crystal  space group  system  functional  result  experiment
Ge₃N₄  I-43d, cubic  -  PBEsol  calculated density 5.766 g/cm^3; mean distance to the closest neighbouring atom 1.848 Å; a 6.808 Å; average distance from the Ge site to its 8 nearest neighbors 2.516 Å  Ge3N4 (hexagonal): density = 5.25 g/cm³ (powder, 298 K)
C₂FeLiO₆  R32, rhombohedral  -  PBE  calculated density 3.017 g/cm^3; mean distance to the closest neighbouring atom 1.469 Å; a 4.633 Å; unit-cell parameter c 16.24 Å; average distance from the Fe site to its 6 nearest neighbors 2.070 Å  -
CuY  Pm-3m, cubic  -  PBE  calculated density 6.002 g/cm^3; mean distance to the closest neighbouring atom 3.015 Å; a 3.481 Å; average distance from the Y site to its 8 nearest neighbors 3.015 Å  a = 3.476 Å
AuBr₆Na₂Y  Fm-3m, cubic  -  PBE  calculated density 3.821 g/cm^3; mean distance to the closest neighbouring atom 3.020 Å; a 11.21 Å; average distance from the Br site to its 2 nearest neighbors 2.804 Å  -
Ba₂O₆TaV  P4/mmm, tetragonal  -  PBEsol  calculated density 7.667 g/cm^3; mean distance to the closest neighbouring atom 2.150 Å; a 4.020 Å; unit-cell parameter c 8.076 Å; average distance from the Ta site to its 6 nearest neighbors 2.001 Å  -
Cd₅O₆Sn  P31m, trigonal  -  PBEsol  calculated density 6.602 g/cm^3; mean distance to the closest neighbouring atom 2.138 Å; a 6.253 Å; unit-cell parameter c 5.771 Å; average distance from the Sn site to its 4 nearest neighbors 2.067 Å  -
zincblende NW  -  -  PBEsol  calculated density 13.35 g/cm^3; mean distance to the closest neighbouring atom 2.000 Å; a 4.618 Å; shortest W nearest-neighbor distance 2.000 Å  NW (phase not stated): density = 15940 kg/m³, or 15.94 g/cm³
CaO₆PbTi₂  P4/mmm, tetragonal  -  r²SCAN  calculated density 6.175 g/cm^3; mean distance to the closest neighbouring atom 2.094 Å; a 3.892 Å; unit-cell parameter c 7.795 Å; average distance from the Ti site to its 6 nearest neighbors 1.947 Å  -
ClLiO₄  Cmcm, orthorhombic  -  PBEsol  calculated density 2.422 g/cm^3; mean distance to the closest neighbouring atom 1.554 Å; a 6.461 Å; unit-cell parameter c 6.269 Å; average distance from the Li site to its 8 nearest neighbors 2.401 Å  ClLiO4 (orthorhombic, Pnma): density = 2.428 g/cm³
AlGa₂Sb₃  I-4m2, tetragonal  -  PBE  calculated density 4.887 g/cm^3; mean distance to the closest neighbouring atom 2.694 Å; a 4.404 Å; unit-cell parameter c 18.63 Å; average distance from the Sb site to its 4 nearest neighbors 2.694 Å  -
PTi  Fm-3m, cubic  started as rocksalt  PBEsol  calculated density 4.356 g/cm^3; mean distance to the closest neighbouring atom 2.468 Å; a 4.935 Å; shortest Ti nearest-neighbor distance 2.468 Å  PTi (phase not stated): density = 4.08 g/cm³ (hexagonal)
Al₂CaIn₂  Imm2, orthorhombic  -  PBE  calculated density 4.310 g/cm^3; mean distance to the closest neighbouring atom 2.851 Å; a 4.390 Å; unit-cell edge length b 4.848 Å; unit-cell parameter c 11.72 Å; average distance from the Ca site to its 16 nearest neighbors 3.631 Å  -
NbTe₂  R3m, rhombohedral  -  PBE+D3(BJ)  calculated density 7.624 g/cm^3; mean distance to the closest neighbouring atom 2.786 Å; a 3.623 Å; unit-cell parameter c 20.01 Å; average distance from the Te site to its 3 nearest neighbors 2.787 Å  NbTe2 (monoclinic, distorted octahedral, C2/m): density = 7.37 g/cm³
C₃HfNb₄  P6₃/mmc, hexagonal  -  PBEsol  calculated density 9.100 g/cm^3; mean distance to the closest neighbouring atom 2.301 Å; a 3.121 Å; unit-cell parameter c 25.36 Å; average distance from the Hf site to its 6 nearest neighbors 3.119 Å  -
BP  R-3m  -  PBE  calculated density 2.936 g/cm^3; mean distance to the closest neighbouring atom 1.870 Å; a 3.221 Å; unit-cell parameter c 15.78 Å; average distance from the B site to its 4 nearest neighbors 1.917 Å  BP (cubic, F-43m): density = 2.97 g/cm³ (theoretical density)
FeIn₂O₆Ti  P-6m2, hexagonal  -  LDA  calculated density 6.354 g/cm^3; mean distance to the closest neighbouring atom 1.961 Å; a 3.296 Å; unit-cell parameter c 11.93 Å; average distance from the Fe site to its 5 nearest neighbors 1.909 Å  -